DFT results

* Ag5InF8 in C2/m: DFT (LDA) (remark: doubtful: it includes the strain energy of another functional's geometry) ΔHf -1.46 eV/atom
* HfZr in P-6m2, (0001) plane strained biaxially by +2%: rSCAN volume 23.4 Å³ per atom
* Sn5S2Se2Te in R3m, +0.8% biaxial strain in the (10-10) plane: DFT-PBEsol strain-induced change in total energy 0.859 meV atom⁻¹, average of the two in-plane principal stresses (tension taken as positive) 0.677 GPa
* NaSnAs in P6_3mc: r2SCAN0 computed Eg^dir 1.824 eV; vs experiment: smallest direct gap = 0.76 eV (powder, diffuse reflectance)
* Al3PtCu4 in P2/m: MACE-MPA-0 (machine-learned potential) (remark: doubtful: it relaxed to a cell whose proportions differ from the given one's by over 8%) K0 135 GPa
* Sc2MnAgC in P4/mmm, under +2.25% shear between [001] and [110]: BLYP computed band gap 0.00 eV
* Zn7S3Se4 in Imm2, (001) plane strained biaxially by +1%: r2SCAN-L computed band gap 1.73 eV
* Nb5Mo3 in P4/mmm, pressurized to 15 GPa: DFT-PBEsol reflectivity at 589 nm 59.53 %, refractive index n (λ = 589 nm) 3.251, k at 589 nm 3.750, refractive index n (λ = 193 nm) 0.977, k at 193 nm 2.998